{"compound": "beta-Sn-type InSb", "system": "(100) slab, film thickness 11.6 Å", "method": "PBEsol", "nearest-neighbor distance averaged over all atoms [Å]": 3.014, "distance between the top and bottom atomic planes of the slab [Å]": 9.377, "shortest nearest-neighbor distance [Å]": 3.011}
{"compound": "TaMn", "space_group": "#65", "system": "(100) slab, film thickness 6.4 Å", "method": "PBE", "density of states N(E) averaged over approximately EF ± 0.2 eV [states/eV per atom]": 0.922, "spin polarisation of the electronic states near the Fermi level [%]": -7.99, "largest local magnetic moment (spin contribution) [μB]": 3.583}
{"compound": "MoP", "space_group": "#194", "system": "(10-10) slab, film thickness 8.3 Å", "method": "PBEsol", "E_vac − EF [eV]": 4.80}
{"compound": "2H-MoS2", "system": "Fe on the Mo site (Fe_Mo), 1 out of 8", "method": "PBE+D3(BJ)", "cell length a [Å]": 3.148, "unit cell dimension c [Å]": 12.01, "average distance from the impurity site to the 6 nearest atoms [Å]": 2.328, "relative change in volume per atom [%]": -0.535}
{"compound": "GeTiO3", "space_group": "#148", "method": "rev-vdW-DF2", "formation enthalpy [eV/atom]": -2.47}
{"compound": "monoclinic HfO2", "space_group": "P21/c", "system": "(010) surface, 10.3 Å film", "method": "LDA", "remark": "doubtful: it includes the strain energy of another functional's geometry", "γ_surf [J/m²]": 2.95}
{"compound": "In3GaP2As2", "space_group": "#1", "system": "Cd on the In site (Cd_In) (site 2 of 3), 1 out of 12", "method": "PET-OMAD-S (machine-learned potential)", "substitutional energy [eV]": 0.68}
{"compound": "A15 V3Al", "system": "Pb on the Al site (Pb_Al), 1 out of 8", "method": "PBEsol", "remark": "doubtful", "density of states N(E) averaged over approximately EF ± 0.4 eV [states/eV per atom]": 1.416, "net magnetic moment of the simulation cell (spin only) [μB]": 0.003}
{"compound": "HfSSe", "space_group": "#156", "system": "ultrathin sheet, 2L", "method": "HSE06@PBE", "ionization potential [eV]": 6.14}
{"compound": "CeIr2P2", "space_group": "P4/nmm", "system": "(100) surface, 4.1 Å film", "method": "PBE", "E_vac − EF [eV]": 4.25}
{"compound": "PdSe2", "space_group": "#205", "system": "(100) slab, film thickness 12.4 Å", "observed": "PdSe2 (puckered pentagonal layered, Pbca): work function 4.88 eV (film, 20 layers, Kelvin probe force microscopy)", "method": "PBE", "E_vac − EF [eV]": 4.93}
{"compound": "ordered Hf0.25Zr0.75O2", "space_group": "#1", "method": "RPBE", "remark": "doubtful: it includes the strain energy of another functional's geometry", "enthalpy of mixing ΔH_mix from the P21/c end members HfO2 and ZrO2 [meV/atom]": -0.457}
{"compound": "MoReS4", "space_group": "Pmmn", "system": "sheet, 2 layers", "method": "r2SCAN", "calculated band-gap energy [eV]": 0.00}
{"compound": "ordered Mg0.2Hg0.8Te", "space_group": "#119", "system": "(100) slab, film thickness 9.2 Å", "method": "PBE", "calculated band-gap energy [eV]": 1.14}
{"compound": "Al3InGa4O12", "space_group": "P-3m1", "method": "MACE-MPA-0 (machine-learned potential)", "formation enthalpy [eV/atom]": -2.27}
{"compound": "Pt3NiAl4", "space_group": "#146", "method": "PBEsol", "cell length a [Å]": 6.807, "unit cell dimension c [Å]": 8.312}